- Au2PdIn3Sn6 (Cm), biaxial ε∥ = -0.75%, (100) plane: GGA-PBEsol N(E) within ~0.4 eV of EF 0.428 states/eV per atom, E_strain 0.491 meV atom⁻¹, average of the two in-plane principal stresses (tension taken as positive) -0.422 GPa
- Ta3GeO8 (I-42m): GGA-PBE (remark: doubtful) N(E) within ~0.4 eV of EF 0.334 states/eV per atom
- Mo6Cu7 (R-3m): GGA-PBEsol N(E) within ~0.4 eV of EF 0.823 states/eV per atom
- Hf3WO8 (Pmmm), biaxial ε∥ = +3%, (001) plane: WC (remark: doubtful: the average over energy may be far from the value at the Fermi level itself, and can even change the other way) N(E) within ~0.4 eV of EF 0.416 states/eV per atom
- CoWP (Pnma), shear strain of +5.4% between the [001] and [100] directions: GGA-PBE (remark: doubtful: the average over energy may be far from the value at the Fermi level itself, and can even change the other way) N(E) within ~0.4 eV of EF 0.615 states/eV per atom
- Sr3Fe2O5Br2 (I4/mmm): PBE+D3(BJ) N(E) within ~0.4 eV of EF 0.338 states/eV per atom, spin polarisation in the vicinity of the Fermi level -25.40 %, highest spin moment of any atom 3.266 Bohr magnetons [observed: ordered moment 4.07 μB (for Fe, 2 K, neutron powder diffraction)]
- Sn (Pm-3m): GGA-PBE N(E) within ~0.4 eV of EF 0.607 states/eV per atom, maximum zone-centre phonon frequency ω_max of the modelled cell 118.3 cm^-1
- Mo3P (I-42m), biaxial ε∥ = -3.6%, (001) plane: GGA-PBE N(E) within ~0.4 eV of EF 0.683 states/eV per atom
- RuCoNi2Si8 (Cm), +5.4% shear strain between [100] and [010]: GGA-PBE N(E) within ~0.4 eV of EF 0.292 states/eV per atom, E_strain 5.322 meV atom⁻¹, shearing stress 2.338 GPa
- CuRh2P2I2 (F-43m): GGA-PBEsol (remark: doubtful) N(E) within ~0.4 eV of EF 0.550 states/eV per atom
- SrYCoO4 (I4mm): GGA-PBEsol N(E) within ~0.4 eV of EF 0.270 states/eV per atom
- HfZr2N3 (P-6m2): GGA-PBE N(E) within ~0.4 eV of EF 0.254 states/eV per atom
- B2 PtHf: GGA-PBE N(E) within ~0.4 eV of EF 0.842 states/eV per atom
- delta-MoN (P63mc), uniaxially strained by -4.5% along [0001]: GGA-PBEsol (remark: doubtful: the average over energy may be far from the value at the Fermi level itself, and can even change the other way) N(E) within ~0.4 eV of EF 0.368 states/eV per atom
- MgCuO2 (Amm2): GGA-PBE (remark: doubtful) N(E) within ~0.4 eV of EF 0.277 states/eV per atom
- Zr3TiZn8 (R3m): SCAN N(E) within ~0.4 eV of EF 0.966 states/eV per atom